DFT results

MoS8Sn2Zr (C2/m), under uniaxial strain of +2.4% in the [100] direction | r2SCAN | length of lattice vector a: 12.92 Å | unit-cell parameter b: 7.346 Å | unit-cell edge length c: 7.140 Å | crystal density: 3.999 g cm⁻³ | average nearest-neighbour interatomic distance: 2.497 Å | shortest center-to-vertex distance in the Mo coordination polyhedron: 2.435 Å
NbO10V3 (P1), at a pressure of 3 GPa | r2SCAN | length of lattice vector a: 5.362 Å | unit-cell parameter b: 5.359 Å | unit-cell edge length c: 6.241 Å | crystal density: 3.939 g cm⁻³ | average nearest-neighbour interatomic distance: 1.722 Å | shortest center-to-vertex distance in the V coordination polyhedron: 1.601 Å
FHO (P212121) | HSE06+D3 | length of lattice vector a: 4.152 Å | unit-cell parameter b: 4.799 Å | unit-cell edge length c: 6.061 Å | crystal density: 1.980 g cm⁻³ | average nearest-neighbour interatomic distance: 1.134 Å
Pt3SSe5 (P31m) | r2SCAN+D3(BJ) | length of lattice vector a: 6.405 Å | unit-cell edge length c: 5.225 Å | crystal density: 9.053 g cm⁻³ | average nearest-neighbour interatomic distance: 2.466 Å | shortest center-to-vertex distance in the S coordination polyhedron: 2.413 Å | longest S–neighbour distance in the first coordination sphere: 2.413 Å
C3S8 (P-1) | r2SCAN+D3(BJ) | length of lattice vector a: 4.342 Å | unit-cell parameter b: 9.111 Å | unit-cell edge length c: 11.74 Å | crystal density: 2.154 g cm⁻³ | average nearest-neighbour interatomic distance: 1.744 Å | shortest center-to-vertex distance in the C coordination polyhedron: 1.366 Å [experiment: a = 4.42, b = 9.136, c = 11.762 Å (X-ray diffraction, on the paper's own axes)]
Cd3SSe3Zn (P3m1) | HSE06 | length of lattice vector a: 4.210 Å | unit-cell edge length c: 13.91 Å | crystal density: 5.225 g cm⁻³ | average nearest-neighbour interatomic distance: 2.561 Å | shortest center-to-vertex distance in the Cd coordination polyhedron: 2.547 Å | longest Cd–neighbour distance in the first coordination sphere: 2.648 Å
C2Ca (I4/mmm) | PBEsol | length of lattice vector a: 3.825 Å | unit-cell edge length c: 6.346 Å | crystal density: 2.293 g cm⁻³ | average nearest-neighbour interatomic distance: 1.688 Å | shortest Ca nearest-neighbor distance: 2.542 Å [experiment: a = 3.886, c = 6.401 Å (powder, diffraction), density = 2.22 g/cm³ (tetragonal, 298 K)]
ordered MnSi0.5Ge0.5 (P21), +0.8% equibiaxial strain in (001) | PBEsol | length of lattice vector a: 4.592 Å | unit-cell parameter b: 4.590 Å | unit-cell edge length c: 4.536 Å | crystal density: 7.315 g cm⁻³ | average nearest-neighbour interatomic distance: 2.311 Å | shortest center-to-vertex distance in the Ge coordination polyhedron: 2.337 Å
Ba2OS (Pnnm) | HSE06 | length of lattice vector a: 7.389 Å | unit-cell parameter b: 7.578 Å | unit-cell edge length c: 3.886 Å | crystal density: 4.926 g cm⁻³ | average nearest-neighbour interatomic distance: 2.768 Å
C22H24S4 (P-1) | r2SCAN+D3(BJ) | length of lattice vector a: 6.045 Å | unit-cell parameter b: 10.44 Å | unit-cell edge length c: 15.66 Å | crystal density: 1.407 g cm⁻³ | average nearest-neighbour interatomic distance: 1.205 Å [experiment: a = 10.701, b = 15.76, c = 6.242 Å (293.1 K, X-ray diffraction, on the paper's own axes)]
Ba2Sc2O5 (Pbam) | HSE06 | length of lattice vector a: 5.971 Å | unit-cell parameter b: 11.82 Å | unit-cell edge length c: 3.986 Å | crystal density: 5.251 g cm⁻³ | average nearest-neighbour interatomic distance: 2.164 Å | longest Ba–neighbour distance in the first coordination sphere: 2.962 Å
PtNi9 (P-6m2), spins ferromagnetic | PBEsol | length of lattice vector a: 2.522 Å | unit-cell edge length c: 20.14 Å | crystal density: 10.83 g cm⁻³ | average nearest-neighbour interatomic distance: 2.449 Å
Se2SnTe2Zr (P-3m1), +1.5% equibiaxial strain in (0001) | r2SCAN+D3(BJ) | length of lattice vector a: 3.993 Å | unit-cell edge length c: 12.95 Å | crystal density: 5.786 g cm⁻³ | average nearest-neighbour interatomic distance: 2.827 Å | shortest center-to-vertex distance in the Sn coordination polyhedron: 2.918 Å | longest Sn–neighbour distance in the first coordination sphere: 2.918 Å
Al3CoW2 (R-3m), -3% equibiaxial strain in (0001) | r2SCAN | length of lattice vector a: 4.832 Å | unit-cell edge length c: 11.51 Å | crystal density: 10.86 g cm⁻³ | average nearest-neighbour interatomic distance: 2.502 Å | shortest center-to-vertex distance in the W coordination polyhedron: 2.763 Å | longest W–neighbour distance in the first coordination sphere: 2.990 Å
Au4MgScZn2 (R-3m), R-3m chemical order, 100% hetero-pairs | r2SCAN | length of lattice vector a: 4.574 Å | unit-cell edge length c: 22.49 Å | crystal density: 12.07 g cm⁻³ | average nearest-neighbour interatomic distance: 2.774 Å
Bi4GeSTe6 (P-3m1) | r2SCAN+rVV10 | length of lattice vector a: 4.306 Å | unit-cell edge length c: 24.12 Å | crystal density: 7.316 g cm⁻³ | average nearest-neighbour interatomic distance: 3.024 Å
At6K2Te (I4/m) | HSE06 | length of lattice vector a: 8.186 Å | unit-cell edge length c: 12.54 Å | crystal density: 5.795 g cm⁻³ | average nearest-neighbour interatomic distance: 3.213 Å
Sc2SeSi (Cmcm) | r2SCAN | length of lattice vector a: 3.885 Å | unit-cell parameter b: 21.07 Å | unit-cell edge length c: 3.761 Å | crystal density: 4.249 g cm⁻³ | average nearest-neighbour interatomic distance: 2.668 Å
alpha-BW (I41/amd), -0.5% equibiaxial strain in (110) | r2SCAN | length of lattice vector a: 3.129 Å | unit-cell edge length c: 16.82 Å | crystal density: 15.70 g cm⁻³ | average nearest-neighbour interatomic distance: 2.096 Å | shortest center-to-vertex distance in the B coordination polyhedron: 1.884 Å | longest B–neighbour distance in the first coordination sphere: 1.884 Å [experiment: unstrained BW (tetragonal, I41/amd): a = 3.11, c = 16.92 Å, density = 15.73 g/cm³]
C10H8N6 (P21), at a pressure of 1 GPa | HSE06+D3 | length of lattice vector a: 5.427 Å | unit-cell parameter b: 8.641 Å | unit-cell edge length c: 10.03 Å | crystal density: 1.502 g cm⁻³ | average nearest-neighbour interatomic distance: 1.161 Å | shortest center-to-vertex distance in the H coordination polyhedron: 1.074 Å [experiment: C10H8N6 (P21): a = 5.541, b = 8.931, c = 10.292 Å (single crystal, 172 K, single-crystal X-ray diffraction, on the paper's own axes)]
Ca2LaIr (Cmcm) | PBEsol | length of lattice vector a: 3.977 Å | unit-cell parameter b: 12.82 Å | unit-cell edge length c: 9.443 Å | crystal density: 5.676 g cm⁻³ | average nearest-neighbour interatomic distance: 2.872 Å
CdCu2Ga2S6Zn (P1), +2.4% equibiaxial strain in (001) | HSE06 | length of lattice vector a: 6.824 Å | unit-cell parameter b: 6.824 Å | unit-cell edge length c: 6.618 Å | crystal density: 4.234 g cm⁻³ | average nearest-neighbour interatomic distance: 2.326 Å | shortest center-to-vertex distance in the Cd coordination polyhedron: 2.489 Å
C5MoSi3W (R3m) | r2SCAN | length of lattice vector a: 3.098 Å | unit-cell edge length c: 41.05 Å | crystal density: 6.191 g cm⁻³ | average nearest-neighbour interatomic distance: 1.919 Å | shortest center-to-vertex distance in the Mo coordination polyhedron: 2.015 Å | longest Mo–neighbour distance in the first coordination sphere: 2.118 Å
CrRh5V2 (Amm2), Amm2 chemical order, 50% hetero-pairs | r2SCAN | length of lattice vector a: 4.270 Å | unit-cell parameter b: 5.350 Å | unit-cell edge length c: 9.263 Å | crystal density: 10.49 g cm⁻³ | average nearest-neighbour interatomic distance: 2.604 Å